Simulation summary

hexagonal ScReC2 in P63/mmc, hexagonal by PET-OMat-S (machine-learned potential) (remark: without LO-TO splitting) => ω_max(Γ) 773 1/cm
Co3NiSi4 in R3, +3% biaxial strain in the (0001) plane, other dimensions held by GFN1-xTB (tight binding) => energy difference ΔE with respect to the unstrained lattice 22.55 meV per atom, mean in-plane stress (negative in compression) 9.017 GPa
trigonal Ag2ClBr in P3m1, trigonal by PET-OMat-S (machine-learned potential) => enthalpy of formation -0.53 eV/atom
chalcopyrite MgSiN2 in I-42d by SevenNet-0 (machine-learned potential) => K_0 173 GPa [measured: MgSiN2 (Pna21): bulk modulus 184 GPa (powder)]